Calculated properties

When Cu2CdHfS4 (space group Fmm2) is calculated with MACE-MPA-0 (machine-learned potential), the volume is 21.8 Å³/atom.
We ran DFT (r2SCAN) on Co6 Nb1 Ni6 Ta1 W2 (space group Imm2) and found that its volume is 11.6 Å³/atom.
When Hf3PTe3 (space group P21/m) is calculated with SevenNet-0 (machine-learned potential), the volume is 24.8 Å³/atom.
When Ba1 Cl2 Eu1 H2 (space group Imma) is calculated with DFT (PBEsol), the volume is 19.9 Å³/atom.
We ran EAM (force field) on Al5 Ni2 Ti1 (space group I4/mmm) (remark: doubtful: it relaxed to a cell whose proportions differ from the given one's by over 8%) and found that its volume is 15.6 Å³/atom.
We ran MACE-MPA-0 (machine-learned potential) on Co4 Ge4 V1 W3 (space group Pm) and found that its volume is 13.2 Å³/atom.
When Nb5 Pd1 V3 (space group Imm2) is calculated with DFT (PBEsol), the volume is 15.7 Å³/atom.
We ran DFT (r2SCAN) on Sc4AgCu2Ga (space group R-3m) and found that its volume is 18.2 Å³/atom.
When Pb1 Pt6 Sb3 Zn2 (space group Pm) is calculated with hybrid DFT (HSE06), the volume is 19.5 Å³/atom.
We ran DFT (PBEsol) on PtI2Br (space group C2/c) and found that its volume is 30.8 Å³/atom.
When B1 AlAs is calculated with SevenNet-0 (machine-learned potential), the volume is 18.6 Å³/atom. In the lab, AlAs (F-43m) shows a volume of 22.67 Å³/atom (diffraction).
When B2 HfRu (space group Pm-3m) is calculated with DFT (PBEsol), the volume is 16.4 Å³/atom. In experiments on it, the volume is 16.77 Å³/atom (diffraction).